* 1T-TiSe2 in P-3m1: vdW-DF-cx volume 22 Å^3/atom; vs experimental value: volume = 21.60 Å³/atom (diffraction)